Simulation summary

At the PBEsol level, Ni5Sn in C2/m (magnetic moments reversed on every other (010) plane) shows a volume of 11.7 Å³ per atom.

According to r²SCAN+rVV10, MnPt2Se6 in C2/m (non-spin-polarized) has a volume of 21.3 Å³ per atom.

According to PET-OMat-S (machine-learned potential), ScNiBi2 in P4/nmm (at p = 2 GPa) has a volume of 21.9 Å³ per atom.

At the PBEsol level, AuAlSnSe4 in C2 (ordered variant in I-4) shows a volume of 25.7 Å³ per atom.

At the r2SCAN level, Y4AsP2Sb in Cmmm shows a volume of 25.1 Å³ per atom.

According to MACE-MPA-0 (machine-learned potential), In2SnP in P63/mmc has a volume of 25.4 Å³ per atom.

At the HSE06 level, BeHgZn3Se5 in C2 (Imm2 order with 20% unlike pairs) shows a volume of 22.9 Å³ per atom.

At the PBEsol level, Yb3PbC in Pm-3m (remark: doubtful: two programs disagree under PBEsol) shows a volume of 23.3 Å³ per atom.

According to EAM (force field), Zr3Co2Cu in P4/mmm has a volume of 16.1 Å³ per atom.

According to MS-PBEl, HfWSi2C4 in P3m1 (ordering with P3m1 symmetry, 20% of pairs unlike) has a volume of 12.3 Å³ per atom.

According to r²SCAN+rVV10, C34H16 in P21/c has a volume of 8.9 Å³ per atom. In the lab, it shows a volume of 9.23 Å³/atom (100 K, diffraction).

At the PET-MAD-S 1.6 (machine-learned potential) level, TiRu4Ge3 in Pmmm shows a volume of 13.8 Å³ per atom.

At the PBEsol level, PtNi2In4 in R-3m (-1.5% [0001] uniaxial strain) shows a volume of 18.9 Å³ per atom.

At the PBEsol level, ScTaCo4Ga2 in P-6m2 shows a volume of 13.4 Å³ per atom.

According to r2SCAN, Pt3Pd2In in Fddd has a volume of 15.8 Å³ per atom.

At the PBEsol level, Ta3Cr2Rh in P4/mmm shows a volume of 14.8 Å³ per atom.